1. O4 Ta1 V1 (space group I-4m2, No. 119), -3% biaxial strain in the (110) plane, other dimensions held: DFT-PBE density of electronic states g(E) within roughly 0.2 eV on either side of the Fermi level 0.420 states/eV per atom, spin polarisation near the Fermi level 89.77 %, largest local spin magnetic moment μ_spin 1.966 μ_B
2. RbCr3F10 (space group Pmma): PBE+U unit-cell edge length a 7.675 Å, length of lattice vector b 7.498 Å, lattice constant c 6.503 Å
3. Al1 As3 Ga2 (space group Imm2, No. 44), +1.5% biaxial strain in the (001) plane: GFN1-xTB (tight binding) volume per atom 23.5 Å³/atom
4. Br1 I1 K2 (space group P4/mmm, No. 123): PET-OMat-S (machine-learned potential) G_Hill 6.35 GPa, VRH-averaged elastic modulus E 16.10 GPa, second-order elastic constant C11 19.58 GPa, second-order elastic constant C12 10.79 GPa, second-order elastic constant C13 4.28 GPa, second-order elastic constant C33 26.21 GPa
5. Li1 Mg1 Pt1 Sn1 (space group F-43m, No. 216): DFT-PBE (remark: without LO-TO splitting) maximum zone-center phonon frequency (no LO-TO splitting) 342 cm⁻¹
6. Al1 Ga1 O3 (space group Cm, No. 8): MACE-MPA-0+D3(BJ) (machine-learned potential) volume per atom 10.1 Å³/atom
7. Fe2 Ni3 Pt3 (space group P4mm, No. 99), -2% uniaxial strain along [001]: DFT-PBE total magnetic moment per atom 1.13 Bohr magnetons per atom
8. Mg1 O6 Zn5 (space group Cm, No. 8), +1.6% biaxial strain in the (001) plane: vdW-DF-cx computed bandgap energy 1.27 eV
9. Mg3 S1 Se1 Te1 (space group P3m1, No. 156): DFT-HSE06 computed Eg^dir 2.316 eV
10. Ge1 Pd4 Si1 (space group P-6m2, No. 187), on the lattice of Co4SiGe: DFT-r2SCAN density of electronic states g(E) within roughly 0.2 eV on either side of the Fermi level 0.284 states/eV per atom
11. C1 Cd2 Co6 N1 (space group P4/mmm, No. 123): DFT-PBE volume per atom 11.4 Å³/atom
12. cadmium monosulfide (CdS) (space group P6_3mc, No. 186): PET-OMat-S (machine-learned potential) volume per atom 26.2 Å³/atom; vs experiment: CdS (F-43m): volume = 24.81 Å³/atom (diffraction)